DFT results

1. LaScO₃ (space group P2₁/m): DFT-PBEsol mean atomic volume 15.6 Å^3/atom [experiment: LaScO3 (Pnma): volume 13.31 Å³/atom (diffraction)]
2. Mg₃CdTeS₃ (space group R3m), uniaxial strain ∥ [112̄0]: +0.5%: DFT-r2SCAN static εr 7.4
3. Cu₂CdSnSeTe₃ (space group Cm): DFT-r2SCAN mean atomic volume 28.8 Å^3/atom
4. Hf₂SnPtSe₈ (space group P2/m): BEEF-vdW E_f -0.76 eV atom⁻¹
5. Ba₃Ca (space group P4/mmm): TPSS (remark: doubtful: the average over energy may be far from the value at the Fermi level itself, and can even change the other way) mean density of states in a window of roughly ±0.2 eV centred on EF 1.501 states/eV per atom
6. B3P2Sb (space group Imm2): DFT-PBEsol (remark: doubtful) static εr 10.9
7. tetragonal zircon BiVO₄ (space group I4₁/amd), [100] axis strained by +1.6%, remaining dimensions unchanged: MACE-MPA-0 (machine-learned potential) energy difference ΔE with respect to the unstrained lattice 1.996 meV atom⁻¹, axial stress under uniaxial loading (tensile positive) 2.583 GPa
8. Cu₄TiTe₄ (space group I4̄2m), [110] axis strained by +1.5%, remaining dimensions unchanged: DFT-r2SCAN mean nearest-neighbour (NN) spacing 2.577 Å, shortest Cu–X distance (X in the first shell) 2.558 Å, distance from copper to the furthest atom in its first coordination sphere 2.873 Å